Computed values

Task: estimate the BEEF-vdW result for KAg2PS4 in I-42m.
Answer: formation energy -0.5 eV per atom

Task: estimate the r2SCAN result for tetragonal HgF in I4/mmm, #139.
Answer: formation energy -1.4 eV per atom
When it is measured, the formation enthalpy is -485 kJ/mol for Hg2F2, or -1.26 eV/atom (298 K).

Task: estimate the r2SCAN+D3 result for cubic ScNi in Pm$\bar{3}$m, #221.
Answer: formation energy -0.5 eV per atom
Measurements on it find a formation enthalpy of -89.4 kJ/mol, or -0.4633 eV/atom (powder, direct synthesis calorimetry).

Task: estimate the r2SCAN result for half-Heusler TiNiSb.
Answer: formation energy -0.6 eV per atom

Q: What does PBE give for L12 ScAl3 in Pm-3m?
A: The formation energy is -0.5 eV per atom.
Experimentally, it has a formation enthalpy of -174 kJ/mol, or -0.451 eV/atom (L12 ordered cubic, 300 K).

Task: estimate the r2SCAN+rVV10, corrected for spin-orbit coupling result for MoPt2-type VPt$_2$ in Immm, #71.
Answer: formation energy -0.6 eV per atom
Experimentally, it has a formation enthalpy of -111.6 kJ/mol (direct synthesis calorimetry at 1473 K).

Task: estimate the rev-vdW-DF2 result for kagome Fe$_3$Sn$_2$ in R$\bar{3}$m, #166.
Answer: formation energy 0.0 eV per atom

Q: What does BLYP give for tetragonal ScAg$_2$ in I4/mmm, #139?
A: The formation energy is -0.3 eV per atom.

Q: What does r2SCAN+D4 give for forsterite (Mg$_2$SiO$_4$) in Pnma, #62?
A: The formation energy is -3.1 eV per atom.
When Mg2SiO4 (Pnma) is measured, the formation enthalpy is -2174 kJ/mol (298 K).

Task: estimate the vdW-DF3-opt2 result for Mn5Si3-type Y$_5$Si$_3$.
Answer: formation energy -0.8 eV per atom

Q: What does PET-OMATPES (a learned potential that was trained on r2SCAN), at its own relaxed structure and not DFT's give for hexagonal Ti$_2$Ga in P6$_3$/mmc, #194?
A: The formation energy is -0.5 eV per atom.
Experiment gives it a formation enthalpy of -117 kJ/mol (powder, 298 K, direct synthesis calorimetry).

Task: estimate the revPBE+D3 result for K2S in Fm-3m.
Answer: formation energy -1.2 eV per atom
As measured, K2S (Fm-3m) has a formation enthalpy of -380.7 kJ/mol (298 K).